Simulation summary

DFT (r2SCAN) gives CaMgSi (space group Pnma) a calculated energy band gap of 0.2 eV. When CaMgSi (Pnma) is measured, the band gap is 0.26 eV (photoemission). DFT (PBEsol) gives WC-type VN (uniaxial [1-100] strain of +3%) a calculated energy band gap of 0.0 eV. In the lab, unstrained VN (NaCl type, Fm-3m) shows a band gap of 0 eV (a metal, no gap). rSCAN predicts that BaSiN2 (space group R3m) (at the lattice parameters of PbSiN2) has a calculated energy band gap of 0.5 eV. As measured, unstrained BaSiN2 (Cmce) has a band gap of 4.1 eV (powder, diffuse reflectance). HSE06@PBE gives WSeTe (space group P-6m2) a calculated energy band gap of 1.1 eV. GFN1-xTB (tight binding) predicts that ordered MoS1.75Se0.25 (space group Cm) (remark: doubtful: it relaxed to a cell whose proportions differ from the given one's by over 8%) has a calculated energy band gap of 0.9 eV. GFN1-xTB (tight binding) predicts that Ti2SeS (space group Imm2) (+0.75% biaxial strain in the (100) plane) has a calculated energy band gap of 0.0 eV. HSE06@PBE predicts that ordered SnS1.5Se0.5 (space group P3m1) (biaxial ε_∥ = -2.4%, (0001) plane) has a calculated energy band gap of 1.0 eV. DFT (r2SCAN) gives AgCuIn (space group Cm) (biaxial ε_∥ = +3%, (001) plane) a calculated energy band gap of 0.0 eV. hybrid DFT (HSE06) predicts that KLaTi2O6 (space group P4/mmm) has a calculated energy band gap of 3.3 eV. DFT (PBEsol) gives ordered PtPdGe0.5Si1.5 (space group Pm) (uniaxial [001] strain of +1.5%) a calculated energy band gap of 0.0 eV. DFT (r2SCAN) predicts that TiMoN (space group Fdd2) has a calculated energy band gap of 0.0 eV. HSE06@PBE gives Li2SnN2 (space group P-3m1) (+1.5% uniaxial strain along [0001]) a calculated energy band gap of 3.0 eV. DFT (PBEsol) gives AgLaO2 (space group R-3m) a calculated energy band gap of 3.0 eV. DFT (r2SCAN) gives TaSF2 (space group P4/mmm) (biaxial ε_∥ = +1%, (001) plane) a calculated energy band gap of 0.0 eV. DFT (r2SCAN) gives TaCuAl (space group Amm2) (pressurized to 2 GPa) a calculated energy band gap of 0.0 eV. DFT (PBE) gives wurtzite BeTe (space group P63mc) a calculated energy band gap of 2.2 eV. In the lab, BeTe (zinc blende, F-43m) shows a band gap of 2.8 eV (300 K, indirect, optical reflection). DFT (LDA) gives 14H-SiC (space group P3m1) a calculated energy band gap of 1.8 eV. Experimentally, SiC (2H, P63mc) has a band gap of 3.3 eV (298 K, indirect, approximate). PBE0@PBE gives Al3P2As (space group P3m1) (uniaxial [1-100] strain of +1.5%) a calculated energy band gap of 2.8 eV. HSEsol predicts that IrSbTe (space group Pca21) has a calculated energy band gap of 1.1 eV. DFT (PBEsol) gives KFeHf2O6 (space group Amm2) (remark: not the ground state) a calculated energy band gap of 0.5 eV. GW (G0W0@PBE) predicts that ordered Sc0.5Al0.5N (space group C2/m) (biaxial ε_∥ = +3%, (001) plane) has a calculated energy band gap of 1.8 eV. HSE06@PBE predicts that ordered CsGe0.5Sn0.5BrCl2 (space group I4/mmm) has a calculated energy band gap of 1.1 eV. SCAN gives HfTaNb5N7 (space group Cm) a calculated energy band gap of 0.0 eV. HSE06@PBE gives ordered Sn0.5Ge0.5O (space group Cmc21) (pressurized to 1.5 GPa) a calculated energy band gap of 2.1 eV.